Within DFT (PBEsol), yttrium monoaluminate (No. 74) is found to have a hole eff. mass (directional harmonic avg.) of 0.967 m_0, a GH of 104.2 GPa, an isotropic Young's modulus in the Voigt–Reuss–Hill (VRH) scheme of 266.4 GPa, a relative total energy (R3̄c phase taken as zero) of -2.19 meV/atom and a Poisson's ratio (Voigt–Reuss–Hill average) of 0.278.
Pb₃P₂O₈ (No. 5) was studied in hybrid DFT (HSE06), where its calculated direct gap Eg,dir equals 5.074 eV.
HfGe3O8 (P-42m) was studied in DFT (PBEsol), where its lowest zone-center optical phonon frequency (negative if imaginary) equals -210.4 1/cm, its mean high-frequency relative permittivity equals 5.165 and its directionally averaged long-wavelength refractive index equals 2.272.
LiAgSn (No. 194) was studied in LDA (VWN) (remark: doubtful), where its average DOS within approximately ±0.2 eV of the Fermi level equals 0.260 states/eV per atom.
NaCl-type mercuric telluride was studied in DFT (PBEsol), where its crystal density equals 10.04 g/cm3, its mean nearest-neighbor separation equals 3.005 Å, its lattice parameter a equals 6.009 Å and its average nearest-neighbor distance at the 6-coordinate Te site equals 3.005 Å. In the lab, HgTe (F-43m) shows a density of 8.17 g/cm³.
Within AM05, SrGeN₂ (No. 129) is found to have a calculated bandgap energy of 0.00 eV.
Within PBE+D3, gallium(III) arsenide (remark: without LO-TO splitting) is found to have a highest Γ-point phonon frequency of 263 1/cm. Measurements on it find a highest zone-centre phonon of 267.5 cm⁻¹ (zone-centre TO phonon).
Nb₂WCN₂ (No. 156) (-1.6% [0001] uniaxial strain) was studied in SevenNet-0 (machine-learned potential), where its E_strained − E_unstrained equals 3.988 meV/atom and its uniaxial normal stress (compression negative) equals -7.171 GPa.
Within DFT (LDA), PtNi₃Ga₄ (No. 146) is found to have an average DOS within approximately ±0.2 eV of the Fermi level of 0.325 states/eV per atom.
Within DFT (PBEsol), V2HfSi (Fm-3m) (+2% uniaxial strain along [001]) (remark: doubtful) is found to have a volume of 14.4 Å³/atom.
A two-dimensional crystal of SnSSe (uniaxial strain of -1.2% parallel to the shortest primitive vector) was studied in HSE06@PBE (remark: doubtful), where its E_vac − E_VBM equals 6.78 eV.
Within PET-OMat-S (machine-learned potential), Hf₄ZnSn (No. 12) ((001) plane strained biaxially by +3%, remaining dimensions unchanged) is found to have an E_strained − E_unstrained of 25.86 meV/atom and a mean biaxial stress (tension positive) of 6.165 GPa.
beta-gallium(III) nitride was studied in PBEsol+D3(BJ), where its CBM effective mass equals 0.15 m_0. In experiments on it, the electron mass is 0.15 m_e (zincblende, band edge).
Mo₂GaC MAX phase (No. 194) ((0001)-plane biaxial strain: +1.5%) was studied in DFT (PBEsol), where its lattice parameter a equals 3.081 Å, its lattice constant c equals 12.85 Å, its crystal density equals 8.605 g/cm3, its mean nearest-neighbor separation equals 2.266 Å, its shortest Mo–X distance (X in the first shell) equals 2.109 Å and its distance from molybdenum to the furthest atom in its first coordination sphere equals 2.109 Å. Experiment gives unstrained Mo2GaC (MAX phase, P63/mmc) a = 3.01, c = 13.18 Å. Experiment gives unstrained Mo2GaC (P63/mmc) a density of 8.79 g/cm³ (theoretical density from lattice parameters).
Mo6GaSb (Pm-3) was studied in PET-OMAD-S (machine-learned potential), where its bulk modulus B equals 231 GPa.
ScMg2Se3F (P-6m2) (+3% biaxial strain in the (0001) plane) was studied in CHGNet 0.3.0 (machine-learned potential), where its E_strained − E_unstrained equals 8.886 meV/atom and its mean biaxial stress (tension positive) equals 2.156 GPa.